Calculated properties

r²SCAN+D3(BJ)+SOC gives tetragonal Y4AuZn (P4/mmm, #123) a mean atomic volume of 26.3 Å³/atom.
PET-OMat-S (machine-learned potential) gives tetragonal Cu2ZnPbSe4 (I-4, #82) (at 6 GPa) a mean atomic volume of 22.5 Å³/atom.
MACE-MPA-0 (machine-learned potential) predicts that tetragonal Nb2VMn3 (P4/mmm, #123) has a mean atomic volume of 13.7 Å³/atom.
r2SCAN predicts that hexagonal TaTi3C2N2 (P-6m2, #187) has a mean atomic volume of 10.1 Å³/atom.
HSE06 predicts that tetragonal Ti2W (I4/mmm, #139) has a mean atomic volume of 16.7 Å³/atom.
PET-OMat-S (machine-learned potential) predicts that MoWGe4 (Cmmm) has a mean atomic volume of 15.4 Å³/atom.
HSE06 predicts that orthorhombic Rb3I2Cl (Cmcm, #63) has a mean atomic volume of 46.7 Å³/atom.
OFR2 predicts that rhombohedral Cs3K2AgSb2 (R-3m, #166) (under biaxial strain of -4.5% in the (0001) plane) has a mean atomic volume of 37.1 Å³/atom.
N12 predicts that B5N4Sb (Imm2) has a mean atomic volume of 7.7 Å³/atom.
PBEsol predicts that LaCo2SnSi (I4mm) has a mean atomic volume of 17.7 Å³/atom.
vdW-DF3-opt1 gives monoclinic KAlSe2 (C2, #5) a mean atomic volume of 32.3 Å³/atom.
PET-OMat-S (machine-learned potential) gives Dy2Ni2Te (P-6m2) a mean atomic volume of 22.3 Å³/atom.
HSE06 predicts that orthorhombic MgSi (Cmcm, #63) has a mean atomic volume of 18.7 Å³/atom.
Stillinger-Weber (force field) gives Cd4Zn2Se5Te (P3m1) (at 2 GPa) a mean atomic volume of 26.0 Å³/atom.
PBEsol gives monoclinic PbCdSn2Te4 (P2/m, #10) (uniaxial strain ε = -0.8% along [001]) a mean atomic volume of 30.6 Å³/atom.
AM05 gives AgIn2BiI6 (R3) a mean atomic volume of 40.1 Å³/atom.
r2SCAN gives rhombohedral CdTe (R3m, #160) a mean atomic volume of 35.3 Å³/atom. Measurements on CdTe (F-43m) find a volume of 34.01 Å³/atom (diffraction).
HSE06 predicts that MgLaCu2 (Fm-3m) (+2.4% biaxial strain in the (111) plane) has a mean atomic volume of 21.3 Å³/atom.
Stillinger-Weber (force field) predicts that rhombohedral ordered ZnSe0.75Te0.25 (R3m, #160) has a mean atomic volume of 24.3 Å³/atom.
vdW-DF2 predicts that Ba2InO4 (I4/mmm) has a mean atomic volume of 18.5 Å³/atom.
r2SCAN predicts that hawleyite (CdS) (uniaxial strain ε = -0.75% along [111]) has a mean atomic volume of 25.4 Å³/atom. In the lab, unstrained CdS (F-43m) shows a volume of 24.81 Å³/atom (diffraction).
HSE06 predicts that tetragonal BeAg2GeO4 (I-4, #82) has a mean atomic volume of 11.9 Å³/atom.
WC gives InSc2Zr (P4/mmm) a mean atomic volume of 22.3 Å³/atom.
r²SCAN+D3(BJ) gives rhombohedral SbN9 (R-3, #148) (at 6 GPa) a mean atomic volume of 12.0 Å³/atom.
PBEsol predicts that monoclinic CsTl2TaO4 (Cm, #8) has a mean atomic volume of 22.8 Å³/atom.
MACE-MPA-0 (machine-learned potential) predicts that tetragonal Zr4MoPd (P4/mmm, #123) has a mean atomic volume of 20.1 Å³/atom.
r2SCAN gives orthorhombic In2Al3As3P2 (Imm2, #44) a mean atomic volume of 24.0 Å³/atom.
HSE06+D3(BJ) gives InGaTe2I2 (P1) a mean atomic volume of 34.9 Å³/atom.
SCAN gives MgGa3 (Pm-3m) a mean atomic volume of 17.3 Å³/atom.
PBEsol predicts that cubic Cs2YAgBr6 (Fm-3m, #225) has a mean atomic volume of 34.1 Å³/atom.
PBE0 predicts that wurtzite GaN (under biaxial strain of +3% in the (10-10) plane) has a mean atomic volume of 11.8 Å³/atom. Experiment gives unstrained GaN (P63mc) a volume of 11.52 Å³/atom (diffraction).
SCAN+rVV10 predicts that orthorhombic RbTe (Pbam, #55) has a mean atomic volume of 38.9 Å³/atom.